Crystal  Symmetry  System  measured  Functional  Remark  Result
Sr3Al2O6  I4/mmm  (101) surface, 3.7 Å film  -  MACE-MPA-0 (machine-learned potential)  -  γ_surf 0.86 J/m²
B2 RuSi  -  Ag(Ru), 1 in 16  -  PET-OMat-S (machine-learned potential)  -  energy of substitution 3.73 eV
rhombohedral RbCrSe2  R3m  -  -  PBEsol  -  elastic stiffness coefficient c44 27.17 GPa; largest single-site spin moment (m_max) 2.984 Bohr magnetons; Poisson's ratio (Voigt–Reuss–Hill average) 0.257; longitudinal wave speed c_L in a polycrystal 4.102 km/s; shear sound speed (polycrystalline) 2.344 km/s; elastic Debye temperature θ_D 269.4 K
orthorhombic CuGeO3  Pmma  Se(Ge), 12.5% Se  undoped CuGeO3 (orthorhombic chain germanate, Pmma): band gap = 3.5 eV (optical absorption)  HSE06  not the ground state  calculated widest band gap in the vicinity of the Fermi level 3.017 eV; calculated highest occupied to lowest unoccupied eigenvalue gap 3.017 eV; total spin magnetic moment of the cell 8 Bohr magnetons; largest single-site spin moment (m_max) 0.777 Bohr magnetons
PbHfO3  R-3  (10-11) surface, 13.9 Å film  -  HISS  -  CBM depth below vacuum 2.31 eV
tetragonal TaPt(101)  P4/mmm  13.8 Å film  -  MGGAC  -  density of states within about 0.2 eV of the Fermi energy 0.653 states/eV per atom
Pt2B  P63/mmc  Li substituting for Pt, 1 in 16  -  HLE17  -  density of states within about 0.4 eV of the Fermi energy 0.347 states/eV per atom
Pb7Se6Te  C2/m  -  -  PBEsol  -  elastic Debye temperature θ_D 201.2 K
KNaZnSe2  C2/c  (001) surface, 10.8 Å film  -  HSE06  -  average nearest-neighbor distance 2.670 Å; separation of the film's two opposite outermost atomic planes 9.134 Å; minimum interatomic distance 2.311 Å
SnGe3Si  Cm  neutral Ge vacancy (next to 3 Si and 1 Sn), 30-atom cell  -  r2SCAN+SOC  -  density of states within about 0.4 eV of the Fermi energy 0.203 states/eV per atom
Na2TlPO4  I-42m  -  -  PBEsol  -  CBM effective mass 0.65 mₑ
cubic Pa3P4  I-43d  H(i) (q = 0), 28-atom cell, Pa-rich  -  HSE06  doubtful: it includes the strain energy of another functional's geometry  E_f 0.51 eV
A15 V3Pt  Pm-3n  -  -  vdW-DF-cx  -  formation enthalpy -0.45 eV per atom
trigonal Be3HgZn2Te6  P3m1  V(Be) (q = 0) (site 2 of 3), 36-atom cell, from the pure elements  -  PBEsol  -  E_f 1.18 eV
rhombohedral LaRu2NiGa4(10-10)  R-3m  3.6 Å film  -  r2SCAN  -  work function φ 3.85 eV
hexagonal LaNiSb(11-20)  P63/mmc  10.9 Å film  -  r2SCAN  -  work function φ 3.63 eV